DFT results

With HSE06, we obtain for the (010) surface of Zr3Ir2NiZnAl2 (Amm2) (6.1 Å film) an electronic density of states near the Fermi level (within about 0.2 eV) of 0.525 states/eV per atom.
Calculations on the (100) facet of tetragonal BaAg$_2$Zn$_2$ (I4/mmm) (4.7-Å-thick slab) with r²SCAN+SOC (remark: doubtful) yield an electronic density of states near the Fermi level (within about 0.2 eV) of 0.478 states/eV per atom.
With AM05, we obtain for a (010) slab of Mg$_2$ZnSi (approximately 8 Å thick, indexed in the ordered unit cell, with Cd on the outermost Mg sites) an electronic density of states near the Fermi level (within about 0.2 eV) of 0.426 states/eV per atom.
With WC, we obtain for the (010) facet of orthorhombic TiSiGe (Fdd2) (8.6-Å-thick slab) an electronic density of states near the Fermi level (within about 0.2 eV) of 0.722 states/eV per atom.
With LDA, we obtain for L12 MnPd$_3$ an electronic density of states near the Fermi level (within about 0.2 eV) of 1.158 states/eV per atom, a spin polarization near the Fermi level of 12.98 % and a maximum site-projected spin moment of 3.712 μB. In experiments on MnPd3 (I4/mmm), the ordered moment is 4 μB (for Mn, give or take 0.2, by neutron diffraction, on a polycrystal).
With HSE06, we obtain for the (100) facet of monoclinic VPt$_3$ (P2$_1$/m) (9.4-Å-thick slab) an electronic density of states near the Fermi level (within about 0.2 eV) of 0.515 states/eV per atom.
Calculations on the (10$\bar{1}$0) facet of trigonal Ti$_3$MoRh$_2$ (P$\bar{3}$m1) (11.3-Å-thick slab) with GAM yield an electronic density of states near the Fermi level (within about 0.2 eV) of 0.693 states/eV per atom.
With mBEEF, we obtain for U2RhC2 (I4/mmm) an electronic density of states near the Fermi level (within about 0.2 eV) of 1.378 states/eV per atom, a spin polarization near the Fermi level of 77.72 % and a maximum site-projected spin moment of 1.356 μB.
With HSE06, we obtain for a (110) slab of AuBi (approx. thickness 10 Å, Pd instead of the outermost Au) an electronic density of states near the Fermi level (within about 0.2 eV) of 0.572 states/eV per atom.
With v2-sregTM, we obtain for the (110) surface of Mg2Y6C (C2/m) (11.4 Å film) an electronic density of states near the Fermi level (within about 0.2 eV) of 1.624 states/eV per atom.
Calculations on the (10$\bar{1}$1) facet of rhombohedral PdPt$_2$Sb$_2$ (R$\bar{3}$m) (10.3-Å-thick slab) with HSEsol (remark: doubtful) yield an electronic density of states near the Fermi level (within about 0.2 eV) of 0.303 states/eV per atom.
With r2SCAN, we obtain for the (100) facet of tetragonal MgYSn$_2$ (I4/mmm) (6.8-Å-thick slab) an electronic density of states near the Fermi level (within about 0.2 eV) of 0.464 states/eV per atom.
With r²SCAN+SOC, we obtain for the (110) facet of tetragonal CaZrIr$_2$ (P4/mmm) (4.5-Å-thick slab) an electronic density of states near the Fermi level (within about 0.2 eV) of 0.682 states/eV per atom.
With PBEsol, we obtain for the (100) facet of tetragonal YPdAs$_2$ (P4/nmm) (12.0-Å-thick slab) an electronic density of states near the Fermi level (within about 0.2 eV) of 0.596 states/eV per atom.
With HSE06+D3(BJ), we obtain for a nanosheet of hexagonal platinum ditelluride (PtTe$_2$) (P6$_3$mc) (3 monolayers) an electronic density of states near the Fermi level (within about 0.2 eV) of 0.184 states/eV per atom.
With HSE03, we obtain for the (10$\bar{1}$0) facet of trigonal Fe$_7$Co$_2$ (P$\bar{3}$m1) (3.4-Å-thick slab) an electronic density of states near the Fermi level (within about 0.2 eV) of 0.363 states/eV per atom, a spin polarization near the Fermi level of -21.07 % and a maximum site-projected spin moment of 3.228 μB.
With HSE06, we obtain for a nanosheet of monoclinic PtSnNb$_2$S$_8$ (Pm) (2 monolayers) an electronic density of states near the Fermi level (within about 0.2 eV) of 0.252 states/eV per atom.
Calculations on orthorhombic LaZnGe$_2$ (Cmcm) with WC yield an electronic density of states near the Fermi level (within about 0.2 eV) of 0.346 states/eV per atom.
Calculations on the (001) facet of tetragonal HfAg (P4/nmm) (13.1-Å-thick slab) with HSE06 yield an electronic density of states near the Fermi level (within about 0.2 eV) of 0.619 states/eV per atom.
Calculations on rhombohedral CoCuO$_3$ (R$\bar{3}$) with PBEsol yield an electronic density of states near the Fermi level (within about 0.2 eV) of 0.872 states/eV per atom, a Hill-averaged shear modulus G$_H$ of 59.54 GPa, an E$_{Hill}$ of 163.9 GPa, a C$_{11}$ of 358.9 GPa, a C$_{12}$ of 187.9 GPa and a C$_{13}$ of 161.3 GPa.
With LDA, we obtain for tetragonal CuTiGe (I4/mmm) an electronic density of states near the Fermi level (within about 0.2 eV) of 0.352 states/eV per atom.
With HSE06, we obtain for the (10$\bar{1}$0) facet of rhombohedral Co$_3$Zn (R$\bar{3}$m) (5.8-Å-thick slab) an electronic density of states near the Fermi level (within about 0.2 eV) of 0.246 states/eV per atom, a spin polarization near the Fermi level of 14.35 % and a maximum site-projected spin moment of 2.240 μB.
Calculations on the (11$\bar{2}$0) facet of hexagonal BaAuSn (P$\bar{6}$m2) (9.8-Å-thick slab) with HSE06 yield an electronic density of states near the Fermi level (within about 0.2 eV) of 0.430 states/eV per atom.
With PBEsol+D3, we obtain for AgCu9 (P4/m) an electronic density of states near the Fermi level (within about 0.2 eV) of 0.281 states/eV per atom.